Computed values

Experimentally, FePt (P4/mmm) at ambient pressure has a band gap of 0 eV (metallic, no gap). hexagonal iron platinum (P-6m2) (under 8 GPa pressure) was studied in DFT (LDA), where its calculated electronic band gap equals 0.00 eV. Measurements on HfO2 (phase not stated) find a band gap of 5.68 eV (approximate value). Within DFT (LDA), rutile hafnia is found to have a calculated electronic band gap of 3.84 eV. In experiments on In0.5Ga0.5N (alloy, wurtzite, P63mc), the band gap is 1.75 eV (film, 295 K, optical absorption). GaInN2 (C2/m) (on the lattice of ScInN2) was studied in AM05, where its calculated electronic band gap equals 0.00 eV. Within DFT-PBE, trigonal ZrSnSe4 (P-3m1) is found to have a calculated electronic band gap of 0.20 eV. Within DFT-PBE, monoclinic LaLuTa2O8 (C2) ((100) in-plane biaxial strain of -1.2%) is found to have a calculated electronic band gap of 3.97 eV. Within rSCAN, In6NP3Sb2 (P3m1) (-2.4% uniaxial strain along [1-100], other dimensions held) is found to have a calculated electronic band gap of 0.00 eV. Within rSCAN, Ta2Ti2CN3 (Pmm2) (on the lattice of Hf2Ti2CN3) is found to have a calculated electronic band gap of 0.00 eV. As measured, unstrained AlP (F-43m) has a band gap of 2.45 eV (300 K). cubic aluminum phosphide (F-43m) (at the lattice parameters of AlAs) was studied in GW (G₀W₀@LDA), where its calculated electronic band gap equals 2.47 eV. Measurements on unstrained CdGa2Se4 (defect chalcopyrite, I-4) find a band gap of 2.43 eV (298 K). Within HSE06@PBE, defect chalcopyrite cadmium gallium selenide (I-4) ((001) in-plane biaxial strain of -3%) is found to have a calculated electronic band gap of 2.24 eV. Within GW (G₀W₀@PBE), monoclinic ordered WS0.25Se1.75 (Pm) (remark: doubtful: the k-points may have missed a band edge, or a crossing of bands) is found to have a calculated electronic band gap of 1.15 eV. trigonal GaB5N4As2 (P3m1) was studied in DFT-r2SCAN, where its calculated electronic band gap equals 0.00 eV. HfSn3O8 (Pm) (on the lattice of HfTi3O8) was studied in DFT-PBE, where its calculated electronic band gap equals 2.28 eV. orthorhombic indium oxybromide (Pmmn) (uniaxial strain ∥ [010]: +4.5%, transverse dimensions constant) was studied in MS2, where its calculated electronic band gap equals 2.24 eV. Within GW (G₀W₀@PBE), cubic ZrOSe (F-43m) (at the lattice parameters of ZrOS) is found to have a calculated electronic band gap of 1.38 eV. Measurements on MoS1.5Se0.5 (alloy, P63/mmc) find an optical gap of 1.79 eV (1 layer, photoluminescence). trigonal ordered MoS1.5Se0.5 (P3m1) was studied in DFT-PBE, where its calculated electronic band gap equals 0.69 eV. tetragonal PbTiO3 (P4mm) (-3% uniaxial strain along [100]) was studied in GW (G₀W₀@PBEsol), where its calculated electronic band gap equals 3.86 eV. Within GW (G₀W₀@LDA), trigonal CaMg2Sb2 (P-3m1) (+1% axial strain in the [11-20] direction) is found to have a calculated electronic band gap of 1.32 eV. epsilon1-copper germanide (Pmmn) (shear strain of +1.2% between the [001] and [100] directions) was studied in DFT-PBEsol, where its calculated electronic band gap equals 0.00 eV. Within DFT-PBEsol, tetragonal LaMnPS (P4/nmm) (under 8 GPa pressure) is found to have a calculated electronic band gap of 0.00 eV. tetragonal Zn2Ge3Sn3O8 (P4mm) (at the lattice parameters of Zn2Cd3Sn3O8) was studied in DFT-HSE06, where its calculated electronic band gap equals 2.03 eV. Within PBE+D3, trigonal ordered AlAs0.5Sb0.5 (P3m1) is found to have a calculated electronic band gap of 0.54 eV. Within DFT-PBEsol, PbRuO3 (I4/mcm) is found to have a calculated electronic band gap of 0.00 eV. triclinic InGaAl2S5O (P1) ((001) in-plane biaxial strain of -3%) was studied in DFT-PBEsol, where its calculated electronic band gap equals 1.51 eV. As measured, unstrained LaAlO3 (phase not stated) has a band gap of 5.8 eV. Within DFT-HSE06, cubic perovskite LAO (-3% axial strain in the [110] direction) is found to have a calculated electronic band gap of 4.51 eV.